## Al2 N1 P1 (space group P3m1, No. 156), uniaxial [1-100] strain of +2.4%
PW91 results
average volume per atom: 15.7 Å³/atom

## Ga1 In1 S6 Sc2 (space group Cm, No. 8)
GGA-PBE results
average volume per atom: 22.4 Å³/atom

## tetragonal SRO (space group I4/mcm, No. 140)
MACE-MPA-0 (machine-learned potential) results
average volume per atom: 12.5 Å³/atom
expt.: SrRuO3 (Pnma): volume = 12.08 Å³/atom (diffraction)

## Mo4 S1 Se3 Te4 (space group Pm, No. 6), -2.4% strain along the [010] axis, no transverse cell relaxation
HSE06@PBE results
theoretical E<sub>gap</sub>: 0.85 eV

## tetragonal hafnium oxide, uniaxial [001] strain of +1%
PET-OMat-S (machine-learned potential) results
strain energy per atom: 0.915 meV/atom
uniaxial normal stress (compression negative): 2.531 GPa

## S1 Se1 Sn1 (space group C2/m, No. 12)
PBE+D3(BJ) results
volumetric mass density: 5.270 g/cm³
mean nearest-neighbour distance: 2.630 Å
lattice parameter a: 24.58 Å
b: 3.760 Å
unit-cell edge length c: 6.491 Å
lattice angle β of the conventional cell: 105.1 deg

## Cd2AsI (space group P-6m2), at 0.5 GPa
GGA-PBEsol results
density of electronic states g(E) within roughly 0.2 eV on either side of the Fermi level: 0.248 states/eV per atom
average Fermi velocity: 5.253 10⁵ m/s

## β-tin selenide, uniaxial [100] strain of -1%
GLLB-SC results
remark: doubtful: the k-points may have missed a band edge, or a crossing of bands
theoretical minimum direct energy gap: 1.093 eV
expt.: unstrained SnSe (orthorhombic (GeS-type, Pnma)): smallest direct gap = 1.07 eV (single crystal, 20 K, photoreflectance)

## Zr2S3Se, sheet, +0.8% biaxial strain in its plane
LDA+SOC results
ionization energy: 6.84 eV

## Hf1 O8 Ti1 Zr2 (space group I-42m, No. 121), (001) biaxial strain, ε = +2.25%
r²SCAN results
strain energy per atom: 17.52 meV/atom
mean biaxial stress (tension positive): 10.98 GPa

## hexagonal perovskite cesium magnesium chloride, uniaxial [0001] strain of -0.75%
LDA results
hole effective mass m<sub>h</sub>* harmonically averaged over directions: 1.500 m0
strain energy per atom: 0.288 meV/atom
uniaxial normal stress (compression negative): -0.468 GPa

## Be5 Sc1 (space group P6/mmm, No. 191)
GGA-PBE results
bulk modulus B<sub>0</sub>: 109 GPa

## O4 Si1 Sn1 (space group P6<sub>3</sub>mc, No. 186), in the SiGeO<sub>4</sub> lattice
GGA-PBEsol results
average of the 4 shortest interatomic distances from the Sn site: 1.803 Å

## t-zirconia
GW (G0W0@LDA) results
theoretical E<sub>gap</sub>: 5.71 eV
expt.: band gap = 5.8 eV (tetragonal)

## rhombohedral germanium selenide
HSE06 results
theoretical E<sub>gap</sub>: 0.69 eV
expt.: GeSe (orthorhombic distorted rocksalt, Pnma): band gap = 1.1 eV

## Hf1 O8 Sn1 Zr2 (space group Amm2, No. 38)
GGA-PBEsol results
average volume per atom: 11.2 Å³/atom

## In1 Ni1 Pd2 (space group F-43m, No. 216)
PBE+D2 results
theoretical E<sub>gap</sub>: 0.00 eV

## Li1 S2 Sb1 (space group C2/c, No. 15)
PET-MAD-S 1.6 (machine-learned potential) results
formation enthalpy: -0.80 eV/atom

## aluminum hydride (space group R-3c, No. 167), (0001) biaxial strain, ε = -0.8%
GW (G0W0@PBE) results
theoretical minimum direct energy gap: 4.394 eV
expt.: unstrained AlH3 (R-3c): optical gap = 3.72 eV (powder, UV-vis diffuse reflectance absorption edge)

## double perovskite Cs<sub>2</sub>AgInF<sub>6</sub> (space group Fm-3m, No. 225), +3% strain along the [001] axis, no transverse cell relaxation
GLLB-SC results
theoretical E<sub>gap</sub>: 5.04 eV

## RbInTi2O6 (space group I-42m), at 4 GPa
GLLB-SC results
CBM effective mass: 0.53 m0

## Bi3 Ga2 In1 (space group I-4m2, No. 119)
PBEsol+D3(BJ) results
density of electronic states g(E) within roughly 0.2 eV on either side of the Fermi level: 0.134 states/eV per atom

## YSc5N6 (space group P2/m)
GGA-PBEsol results
average volume per atom: 11.7 Å³/atom

## Ir2 Ni1 Pt1 (space group P3m1, No. 156)
GGA-PBEsol results
volumetric mass density: 19.51 g/cm³
mean nearest-neighbour distance: 2.594 Å
lattice parameter a: 2.703 Å
unit-cell edge length c: 8.586 Å
average of the 12 shortest interatomic distances from the Ir site: 2.686 Å

## Al1 La2 O6 Sc1 (space group P4/mmm, No. 123), external pressure of 4.5 GPa
LDA results
average volume per atom: 11.4 Å³/atom

## La2NiO4 (space group Fmmm), +4.5% shear strain between [001] and [110]
r²SCAN results
largest local magnetic moment (spin contribution): 1.497 Bohr magnetons
strain energy per atom: 6.205 meV/atom
τ<sub>shear</sub>: 3.309 GPa
expt.: unstrained La2NiO4 (P42/ncm): ordered moment = 1.7 μB (for Ni, roughly)

## C4 Ge1 Si5 (space group R3m, No. 160), external pressure of 12 GPa
GGA-PBEsol results
remark: doubtful: the cell's symmetry or starting geometry may have kept it from a lower structure
volumetric change: -7.595 %

## In2Ga3AlAs6 (space group P1), +1.2% biaxial strain in the (001) plane
r²SCAN results
theoretical E<sub>gap</sub>: 0.60 eV

## γ-CuI (space group F-43m), at 4 GPa
GFN1-xTB (tight binding) results
average volume per atom: 27.8 Å³/atom
expt.: CuI (F-43m) at ambient pressure: volume = 27.74 Å³/atom (diffraction)

## Sc2AlGa3N6 (space group Cm), at 1.5 GPa
GGA-PBE results
lattice parameter a: 9.424 Å
b: 4.341 Å
unit-cell edge length c: 6.293 Å
volumetric mass density: 5.381 g/cm³
mean nearest-neighbour distance: 2.008 Å
minimum first-shell distance around N: 1.966 Å

## AlCu (space group P4/mmm)
LDA results
average volume per atom: 12.6 Å³/atom
expt.: AlCu (C2/m): volume = 14.03 Å³/atom (diffraction)

## Al1 B1 N2 (space group P3m1, No. 156), +2% biaxial strain in (0001), no Poisson relaxation
HSE06@PBE results
theoretical E<sub>gap</sub>: 5.71 eV